Pd3Ag2Au (Amm2, No. 38) / PET-OMat-S (machine-learned potential) / bulk modulus B 132 GPa
NbGaSr2N4 (P4mm, No. 99) / DFT (PBEsol) (remark: doubtful) / electron effective mass m* 0.32 m₀
CdCsN3O6 (R3, No. 146) / PBE0@PBE / calculated bandgap energy 4.92 eV
GaCuBr4, two-dimensional (2D) nanosheet / DFT (PBEsol) / calculated minimum vertical band gap 0.536 eV
Na2NiAlF7 (Imma) / DFT (PBEsol) / wavenumber of the lowest-lying optical phonon at the Brillouin zone centre (negative if imaginary) 19.91 1/cm
In3NPAs (Imm2, No. 44) / r2SCAN meta-GGA / heat of formation -0.14 eV per atom
SnSi2O6 (C222, No. 21) / r2SCAN meta-GGA / electron effective mass m* 0.62 m₀
WZrK2Cl6 (P-3m1, No. 164) / DFT (PBE) / crystallographic density Dx 3.571 g/cm³ / nearest-neighbor distance averaged over all atoms 2.722 Å / unit cell dimension a 7.585 Å / unit cell dimension c 5.282 Å / average K-site bond length (12 nearest neighbors) 3.596 Å
PbSb2O6-type CaSb2O6 (P-31m) / DFT-LDA / electron effective mass m* 0.39 m₀
elemental selenium (Se) (P3_121, No. 152), -0.75% biaxial strain in the (0001) plane / PBE+D3(BJ) / mean atomic volume 24.2 Å^3/atom; vs expt.: unstrained Se (P3221): volume = 27.10 Å³/atom (diffraction)
CsLiPb2Cl6 (P4/mmm), at 1.5 GPa / DFT (PBE) / hole conductivity effective mass (directional harmonic mean) 0.239 m₀
PbSi2 (P3m1) / PET-OMat-S (machine-learned potential) / mean atomic volume 27.0 Å^3/atom
MnCd3O4 (P4/mmm) / revPBE / mean atomic volume 13.4 Å^3/atom
ordered Sn0.75Ge0.25O2 (C2/m, No. 12), +3% biaxial strain in the (001) plane / DFT (PBEsol) / hole conductivity effective mass (directional harmonic mean) 2.677 m₀ / average in-plane stress (σxx + σyy)/2 (tensile > 0) 7.845 GPa
AlScMgO4 (R3m, No. 160) / DFT (PBEsol) / mean atomic volume 11.3 Å^3/atom
ordered Sn0.5Si0.5O2 (Cmmm, No. 65) / DFT (PBE) (remark: without LO-TO splitting) / highest Γ-point phonon frequency 807 1/cm
Sr2TiNbO6 (P4/mmm) / r2SCAN meta-GGA (remark: doubtful: it includes the strain energy of another functional's geometry) / heat of formation -3.26 eV per atom
ordered Ta0.5Nb0.5N (C2/m, No. 12), +1.5% biaxial strain in the (001) plane / rSCAN / calculated bandgap energy 0.00 eV
Mn3Co3Pt2 (P4mm), +2.4% uniaxial strain along [110], other dimensions held / DFT-LDA (remark: not the ground state) / density of electronic states g(E) within roughly 0.2 eV on either side of the Fermi level 1.096 states/eV per atom / spin polarization near the Fermi level -36.22 % / largest local magnetic moment (spin contribution) 3.555 Bohr magnetons
SnCdBr4 (C2/m, No. 12) / rev-vdW-DF2 / heat of formation -1.03 eV per atom
SnPb2Se3 (P-3m1, No. 164) / DFT (PBE) / mean atomic volume 29.3 Å^3/atom
HCdOBr (P6_3mc, No. 186), on the lattice of HCdOCl / GW (G0W0 from PBE) / calculated minimum vertical band gap 3.271 eV
In2AsP (P-4m2) / r2SCAN+D3(BJ)-ATM / heat of formation -0.36 eV per atom
B2AlP2As (P3m1, No. 156), +2.4% uniaxial strain along [0001] / PBE0 / calculated bandgap energy 1.74 eV